Calculated properties

* Mg3Si2GeN6 (P31m): MACE-MPA-0 (machine-learned potential) elastic constant C44 28.76 GPa, Poisson's ratio (Hill average) 0.343, longitudinal speed of sound in a polycrystal 7.409 km/s, transverse speed of sound in a polycrystal 3.618 km/s, elastic Debye temperature 535.6 K
* Zn2HgTe3 (I-4m2): Stillinger-Weber (force field) elastic constant C44 19.51 GPa, Poisson's ratio (Hill average) 0.337, longitudinal speed of sound in a polycrystal 3.308 km/s, transverse speed of sound in a polycrystal 1.641 km/s, elastic Debye temperature 176.3 K
* Ta4ZrC5 (R-3m): PET-OMAD-S (machine-learned potential) elastic constant C44 210.0 GPa
* TiNbRu2 (P4/mmm): PET-OMat-S (machine-learned potential) elastic constant C44 83.44 GPa, Poisson's ratio (Hill average) 0.334, longitudinal speed of sound in a polycrystal 5.911 km/s, transverse speed of sound in a polycrystal 2.949 km/s, elastic Debye temperature 396.6 K
* Zn5C2Te (P-62m): MACE-MPA-0+D3(BJ) (machine-learned potential) elastic constant C44 8.90 GPa, Poisson's ratio (Hill average) 0.351, longitudinal speed of sound in a polycrystal 3.841 km/s, transverse speed of sound in a polycrystal 1.840 km/s, elastic Debye temperature 240.8 K
* MoMg2N2F (P-6m2): PET-MAD-S 1.6 (machine-learned potential) elastic constant C44 21.06 GPa
* Ni4CoSi10 (R-3m): MACE-MPA-0 (machine-learned potential) elastic constant C44 50.30 GPa
* Zn4CuRu (P6/mmm): SevenNet-0 (machine-learned potential) elastic constant C44 19.90 GPa
* Zn2Cd2S3Te (P3m1): MACE-MPA-0 (machine-learned potential) elastic constant C44 12.55 GPa, Poisson's ratio (Hill average) 0.347, longitudinal speed of sound in a polycrystal 3.770 km/s, transverse speed of sound in a polycrystal 1.823 km/s, elastic Debye temperature 207.8 K
* Al2YInN4 (P-42m): PET-OMat-S (machine-learned potential) elastic constant C44 64.10 GPa, Poisson's ratio (Hill average) 0.322, longitudinal speed of sound in a polycrystal 6.834 km/s, transverse speed of sound in a polycrystal 3.504 km/s, elastic Debye temperature 488.9 K
* CuCeGeH (P-3m1), cell parameters taken from CeCuSnH: SevenNet-l3i5+D3(BJ) (machine-learned potential) elastic constant C44 31.92 GPa, Poisson's ratio (Hill average) 0.264, longitudinal speed of sound in a polycrystal 3.743 km/s, transverse speed of sound in a polycrystal 2.119 km/s, elastic Debye temperature 271.1 K
* AlGaAs2 (P3m1): PET-MAD-S 1.6+D3(BJ) (machine-learned potential) elastic constant C44 32.42 GPa, Poisson's ratio (Hill average) 0.258, Vickers hardness (empirical estimate) 6.076 GPa, longitudinal speed of sound in a polycrystal 5.215 km/s, transverse speed of sound in a polycrystal 2.977 km/s, elastic Debye temperature 348.7 K
* cubic tantalum(IV) carbide: PBE elastic constant C44 181.1 GPa, Poisson's ratio (Hill average) 0.226, longitudinal speed of sound in a polycrystal 6.620 km/s, transverse speed of sound in a polycrystal 3.939 km/s, elastic Debye temperature 580.1 K [measured: C44 = 153 GPa (B1, single crystal, ultrasonics), Poisson's ratio = 0.25, Debye temperature = 590 K (rock salt, powder, calorimetric, specific heat)]
* MoSi2C3 (P3m1): PET-MAD-S 1.6 (machine-learned potential) elastic constant C44 91.56 GPa, Poisson's ratio (Hill average) 0.261, longitudinal speed of sound in a polycrystal 8.914 km/s, transverse speed of sound in a polycrystal 5.073 km/s, elastic Debye temperature 751.8 K
* SnGeS2 (P4/mmm): LDA elastic constant C44 21.05 GPa, Poisson's ratio (Hill average) 0.270, longitudinal speed of sound in a polycrystal 4.862 km/s, transverse speed of sound in a polycrystal 2.731 km/s, elastic Debye temperature 328.5 K
* Sn2AlNi6 (P-62m): MACE-MPA-0 (machine-learned potential) elastic constant C44 51.36 GPa
* Zn2Pd2Y3Li (R-3m): SevenNet-0 (machine-learned potential) elastic constant C44 19.46 GPa
* CoPtPd (P3m1): PET-OMat-S (machine-learned potential) elastic constant C44 62.57 GPa, Poisson's ratio (Hill average) 0.315, longitudinal speed of sound in a polycrystal 4.555 km/s, transverse speed of sound in a polycrystal 2.366 km/s, elastic Debye temperature 325.8 K
* EuBa2Si6 (P-3m1): PET-OMat-S (machine-learned potential) elastic constant C44 47.02 GPa, Poisson's ratio (Hill average) 0.262, longitudinal speed of sound in a polycrystal 4.509 km/s, transverse speed of sound in a polycrystal 2.562 km/s, elastic Debye temperature 294.0 K
* GaInSb2 (P3m1): PET-OMAD-S (machine-learned potential) elastic constant C44 19.86 GPa, Poisson's ratio (Hill average) 0.284, Vickers hardness (empirical estimate) 3.345 GPa, longitudinal speed of sound in a polycrystal 3.611 km/s, transverse speed of sound in a polycrystal 1.984 km/s, elastic Debye temperature 208.3 K
* GaIn3N4 (P3m1): PBEsol elastic constant C44 51.30 GPa, Poisson's ratio (Hill average) 0.318, Vickers hardness (empirical estimate) 9.001 GPa, longitudinal speed of sound in a polycrystal 5.746 km/s, transverse speed of sound in a polycrystal 2.971 km/s, elastic Debye temperature 406.5 K
* MoNbN2 (P-6m2): PET-OMAD-S (machine-learned potential) elastic constant C44 156.3 GPa
* Na2Li2SeTe (P4mm): PET-OMat-S (machine-learned potential) elastic constant C44 17.36 GPa, Poisson's ratio (Hill average) 0.235, longitudinal speed of sound in a polycrystal 3.869 km/s, transverse speed of sound in a polycrystal 2.278 km/s, elastic Debye temperature 264.9 K
* Al3Ga2PAs4 (R3m): GFN1-xTB (tight binding) elastic constant C44 27.06 GPa, Poisson's ratio (Hill average) 0.289, Vickers hardness (empirical estimate) 4.683 GPa, longitudinal speed of sound in a polycrystal 5.059 km/s, transverse speed of sound in a polycrystal 2.756 km/s, elastic Debye temperature 324.6 K
* CoCu2 (I4/mmm): PET-OMat-S (machine-learned potential) elastic constant C44 87.80 GPa, Poisson's ratio (Hill average) 0.347, longitudinal speed of sound in a polycrystal 5.106 km/s, transverse speed of sound in a polycrystal 2.474 km/s, elastic Debye temperature 366.6 K
* gold (Au) (I4/mmm): r²SCAN elastic constant C44 32.86 GPa
* face-centered cubic iridium: PBE elastic constant C44 269.2 GPa [measured: C44 = 270 GPa (0 K)]
* Pb2SSe (R-3m): MACE-MPA-0 (machine-learned potential) elastic constant C44 33.22 GPa, Poisson's ratio (Hill average) 0.290, longitudinal speed of sound in a polycrystal 3.173 km/s, transverse speed of sound in a polycrystal 1.726 km/s, elastic Debye temperature 187.2 K
* PbSi2C3 (I-4m2): PET-OMat-S (machine-learned potential) elastic constant C44 112.3 GPa
* HfSSe (P-3m1): PET-OMat-S+D3(BJ) (machine-learned potential) elastic constant C44 15.71 GPa, Poisson's ratio (Hill average) 0.218
* Nb4Ta3N7 (I4/mmm), ordered, space group I4/mmm, 57% unlike pairs: PET-OMat-S (machine-learned potential) elastic constant C44 54.59 GPa
* HfSiC2 (R3m): PET-OMAD-S (machine-learned potential) elastic constant C44 21.19 GPa, Poisson's ratio (Hill average) 0.353